Computed values

| crystal | symmetry | case | measured | functional | remark | result |
|---|---|---|---|---|---|---|
| ZrSn3Te8 | R-3m | - | - | PET-OMat-S (machine-learned potential) | - | energy of formation -0.29 eV/atom |
| PtSSe | - | sheet, -2% biaxial strain in its plane | - | MS2 | - | energy relative to the unstrained cell 10.76 meV/atom; mean in-plane stress, positive in tension -2.244 N/m |
| zinc-blende InP | F-43m | -1.5% biaxial strain in the (001) plane | unstrained InP (cubic (-43m), F-43m): band gap 1.35 eV | PBEsol0 | - | calculated band gap 1.96 eV |
| tetragonal Co2PdPtCu4 | P4mm | P = 5 GPa | - | PBE | - | density of states within about 0.2 eV of the Fermi level 0.720 states/eV per atom; spin polarisation near the Fermi level -49.29 %; largest spin moment on one atom 1.741 μB |
| trigonal MgZn2O3 | P3m1 | P3m1 chemical order, 33% hetero-pairs | - | BLYP | - | energy of formation -2.08 eV/atom |
| Y2C3 | I-43d | +2.25% biaxial strain in the (001) plane | - | PBEsol | - | density of states within about 0.4 eV of the Fermi level 0.363 states/eV per atom; energy relative to the unstrained cell 11.37 meV/atom; mean in-plane stress, positive in tension 6.117 GPa |
| orthorhombic Na2GeO3 | Cmc21 | - | - | PBE+D3 | - | calculated smallest direct gap 3.433 eV |
| cubic perovskite CaTiO3 | - | - | - | WC | - | mean electron mass 0.52 m_e |
| cubic Na2YAuCl6 | Fm-3m | P = 4 GPa | - | optB88-vdW | - | volume 26.8 Å³/atom |
| monoclinic ordered Ga0.5In0.5As0.5Sb0.5 | C2/m | - | - | PBEsol | - | volume 22.5 Å³/atom |
| rhombohedral Cu2Sc3GaO8 | R-3m | - | - | r2SCAN | - | volume 11.5 Å³/atom |
| monoclinic MnMoAs2Cl2 | Cm | - | - | optB88-vdW | - | net moment 0.42 μB/atom |
| orthorhombic ordered Cd0.2Hg0.4Zn0.4Te | Imm2 | - | - | Stillinger-Weber (force field) | - | shear modulus (Hill average) 17.60 GPa; Young's modulus (Hill average) 46.89 GPa; Poisson's ratio (Hill average) 0.332; longitudinal speed of sound in a polycrystal 3.218 km/s; transverse speed of sound in a polycrystal 1.614 km/s; elastic Debye temperature 170.6 K |
| orthorhombic FeCoPtNi | Pmm2 | - | Fe0.25Co0.25Ni0.25Pt0.25 (alloy, Fm-3m): saturation moment per atom 1.464 μB (magnetization isotherm at 50 K) | vdW-DF-C09 | - | net moment 1.36 μB/atom |
| orthorhombic Cd6S3SeTe2 | Pmm2 | - | - | MACE-MPA-0 (machine-learned potential) | without LO-TO splitting | top optical phonon 245 cm-1 |
| tetragonal CaCl2 | P42/mnm | - | CaCl2 (Pnnm): band gap 10.5 eV (single crystal, XPS and quantum yield) | PW91 | - | calculated smallest direct gap 5.321 eV |
| monoclinic Fe2CoPdNi4 | C2/m | - | - | EAM (force field) | without LO-TO splitting | top optical phonon 302 cm-1 |
| trigonal ordered Cd0.25Zn0.75S0.75Se0.25 | P3m1 | - | - | GLLB-SC | - | mean electron mass 0.18 m_e |
| tetragonal NaAgO | P42/mmc | - | - | SevenNet-l3i5 (machine-learned potential) | - | energy relative to the F-43m order -15.84 meV/atom |
| tetragonal Fe2Co2PtNi | P4mm | (001) plane strained biaxially by +2.4% | - | PBE | - | volume 12.3 Å³/atom |
| tetragonal Cd2ZnTe3 | I-4m2 | -3% [001] uniaxial strain | - | PBEsol | - | hole mass (harmonic mean over directions) 0.186 m_e; energy relative to the unstrained cell 2.637 meV/atom; uniaxial stress, positive in tension -0.808 GPa |
| Pd | Fm-3m | - | C44 71.73 GPa (cubic, single crystal, 300 K) | PBE | - | elastic constant C44 69.38 GPa |
| rhombohedral ordered PbZr0.5Ti0.5O3 | R3m | - | - | r2SCAN0 | - | calculated smallest direct gap 5.324 eV |
| tetragonal Ba2SnTiO6 | P4/mmm | P = 2 GPa | - | MS2 | - | hole mass (harmonic mean over directions) 1.437 m_e |